Simulation summary

compound	symmetry	system	functional	remark	result	experiment
Cd₄HgTe₅	Cm	-	DFT-LDA	-	theoretical HOMO-LUMO energy gap ΔEHL 0.141 eV; theoretical largest energy gap near the Fermi level 0.215 eV	Cd4HgTe5 (alloy, F-43m): band gap 1.05 eV (300 K, optical transmission)
Sn₃Ge₂Se₁₀	P-3m1	Ge(Se)⁰ (site 1 of 5), 45-atom cell, from the pure elements	HSE06 hybrid DFT	doubtful: it includes the strain energy of another functional's geometry	ΔEf 2.40 eV	-
HgZnSe2	I-42d	-	WC	-	c11 68.61 GPa; c12 50.05 GPa; c13 51.11 GPa; c33 68.59 GPa	-
ScNi	Pm-3m	-	DFT-LDA	-	atomic volume 14.6 A^3/atom	volume 15.94 Å³/atom (diffraction)
V₁₆SiC₄	C2/m	v(V)⁰ (site 3 of 6), 42-atom cell	TASK	-	density of states N(E) averaged over approximately EF ± 0.4 eV 0.692 states/eV per atom	-
Sc₅Al₃	P4/mmm	(110) facet, 11.0 Å film	r2SCAN meta-GGA	-	average nearest-neighbor distance 2.922 angstrom; distance between the top and bottom atomic planes of the slab 9.022 angstrom; shortest interatomic distance d_min 2.885 angstrom	-
Ag₅SF₄	I4/m	-	SevenNet-0 (machine-learned potential)	-	softest optical mode frequency at q = 0 (negative if unstable) -28.36 cm^-1	-
RhPtAg	P2/m	-	BEEF-vdW	-	theoretical Eg 0.00 eV	-
ScRhAs	Pnma	(001) facet, 15.0 Å film	DFT (PBEsol)	-	surface formation energy 1.86 J/m2	-
cubic dizirconium carbide	-	(001) facet, 9.3 Å film	r2SCAN meta-GGA	-	density of states N(E) averaged over approximately EF ± 0.2 eV 0.491 states/eV per atom	-
SrMgZn2Si2	P-3m1	(11-20) surface, 6.3 Å film	r2SCAN meta-GGA	-	work function φ 4.05 eV	-
CoSi	C2/m	-	HSE06 hybrid DFT	-	theoretical Eg 0.00 eV	-
SrCaMg4Al4N8	P1	-	DFT (PBEsol)	-	strong-absorption onset (α = 10 μm⁻¹) 3.361 eV; reflectance R at λ = 589 nm 18.64 %; index of refraction at 589 nm 2.520; extinction coefficient κ (λ = 589 nm) 0.000; index of refraction at 193 nm 2.094; extinction coefficient κ (λ = 193 nm) 1.249	-
TiNbC	R3m	-	HSE06 hybrid DFT	-	density of states N(E) averaged over approximately EF ± 0.2 eV 0.529 states/eV per atom; average electron speed at the Fermi level 4.661 10⁵ m/s	-
LiSrBi	P4/nmm	(100) facet, 9.6 Å film	r2SCAN meta-GGA	-	VBM depth below vacuum 3.38 eV	-
Zr2VSe6	-	neutral Zr-on-V antisite in a sheet, 36-atom cell, from the pure elements	MACE-MPA-0 (machine-learned potential)	-	ΔEf -2.17 eV	-